Computed values

* θ-Ni₂Si: PET-OMat-S (machine-learned potential) volume 10.9 Å^3/atom [expt.: volume = 10.51 Å³/atom (diffraction)]